Calculated properties

Compound & Space group & measured & Method & Calculated band gap [eV] \\
\hline
hexagonal Mo2Ir2B & P63/mmc & - & r2SCAN & 0.0 \\
orthorhombic ordered In0.5Al0.5P & Pna21 & In0.5Al0.5P (zincblende random alloy, F-43m): smallest direct gap 2.6 eV (film, low-temperature optical absorption) & HSE06 & 2.5 \\
monoclinic CaZnAsN3 & Cc & - & HSE06 & 3.6 \\
monoclinic sodium cuprate(III) & C2/m & - & HSE06 & 2.5 \\
Cs5YBi4Te10 & C2/m & - & HSE06 & 1.9 \\
Cu7Se4 & R-3m & - & r2SCAN & 0.0 \\
orthorhombic KAlP2 & C2221 & - & HSE06 & 2.2 \\
monoclinic Si2O(BO3)2 & Cm & - & HSE06 & 7.5 \\
rhombohedral Sc3InO6 & R3 & - & r2SCAN & 4.7 \\
o-MgB12C2 & - & - & HSE06 & 2.9 \\
tetragonal Yb5PtSe4 & I4/m & - & HSE06 & 1.6 \\
orthorhombic-I HfO2 & Pbca & HfO2 (phase not stated): band gap 5.65 eV (indirect) & HSE06 & 6.0 \\